## HfTaN2 in P4/mmm
PBEsol results
volume per atom: 10.9 Å^3/atom

## YAlO3 in R32
MACE-MPA-0 (machine-learned potential) results
volume per atom: 11.7 Å^3/atom
measured: YAlO3 (P63/mmc): volume = 12.34 Å³/atom (diffraction)

## palladium
GFN1-xTB (tight binding) results
volume per atom: 15.8 Å^3/atom
measured: volume = 14.71 Å³/atom (diffraction)

## cubic perovskite AlLaO<sub>3</sub>, +3% uniaxial strain parallel to [110]
PBEsol results
volume per atom: 10.9 Å^3/atom
measured: unstrained AlLaO3 (Pm-3m): volume = 11.11 Å³/atom (diffraction)

## Ag<sub>2</sub>CuAl<sub>9</sub> in P4/mmm, no. 123
r²SCAN results
volume per atom: 15.8 Å^3/atom

## demicheleite-(Br) (BiSBr) in Pnma
PET-MAD-S 1.6+D3(BJ) (machine-learned potential) results
volume per atom: 27.5 Å^3/atom
measured: volume = 26.00 Å³/atom (diffraction)

## Hf2ZrTiS8 in P2/m
SevenNet-0+D3(BJ) (machine-learned potential) results
volume per atom: 20.7 Å^3/atom

## cubic germanium monotelluride
PBE results
volume per atom: 27.0 Å^3/atom
measured: volume = 26.81 Å³/atom (diffraction)

## Pa<sub>3</sub>Sb<sub>4</sub> in I-43d, no. 220
r²SCAN results
volume per atom: 27.3 Å^3/atom

## 33R-silicon carbide in R3m, no. 160, +0.5% uniaxial strain parallel to [1-100]
Tersoff (force field) results
volume per atom: 10.4 Å^3/atom
measured: unstrained SiC (P3m1): volume = 10.35 Å³/atom (diffraction)

## ScInGa2O6 in Cm
PBE results
volume per atom: 12.5 Å^3/atom

## Ba<sub>2</sub>SI<sub>2</sub> in Ibam, no. 72, -1.5% uniaxial strain parallel to [010]
PET-MAD-S 1.6 (machine-learned potential) results
volume per atom: 44.2 Å^3/atom